DFT results

1. CdI2-type MgBr2 [P-3m1]: PBE+D3 (remark: without LO-TO splitting) ω_max(Γ) 297 cm-1
2. paraelectric LiNbO3: PBE0@PBE theoretical bandgap energy 5.2 eV [expt.: LiNbO3 (R3c): optical gap = 3.91 eV (UV absorption edge at an absorption coefficient of 20 cm-1)]
3. rubidium tin platinum bromide (Rb4SnPtBr12) [P-3m1, #164]: GGA-PBEsol theoretical min. direct gap 1.276 eV
4. Hf2SSe3 [P3m1], +2% biaxial strain in the (0001) plane, other dimensions held: LDA theoretical bandgap energy 0.4 eV [expt.: unstrained Hf2SSe3 (alloy, P-3m1): band gap = 1.35 eV (300 K, optical absorption edge)]